{"formula": "TlTaN2", "sg": "R-3m", "xc": "r2SCAN+rVV10", "calculated Eg [eV]": 0.17}
{"formula": "SrHgPb", "sg": "P3m1", "xc": "r2SCAN", "calculated Eg [eV]": 0.00}
{"formula": "TiO₂", "sg": "I4/mmm", "xc": "r2SCAN", "calculated Eg [eV]": 2.09, "experiment": "TiO2 (phase not stated): band gap = 3.2 eV (bulk)"}
{"formula": "CdI2-type VI2", "sg": "P-3m1", "xc": "HSE06", "calculated Eg [eV]": 3.76}
{"formula": "PuO₃", "sg": "Pm3̄m", "xc": "r2SCAN", "calculated Eg [eV]": 0.00}
{"formula": "TaTl₃S₄", "sg": "P4̄3m", "xc": "HSE06", "calculated Eg [eV]": 1.74, "experiment": "TaTl3S4 (I-43m): band gap = 2.7 eV (optical absorption edge)"}
{"formula": "WRe3OsAl5", "sg": "P4mm", "xc": "r2SCAN", "calculated Eg [eV]": 0.00}
{"formula": "CsKPd2F6", "sg": "Fm-3m", "xc": "r2SCAN+rVV10", "calculated Eg [eV]": 1.86}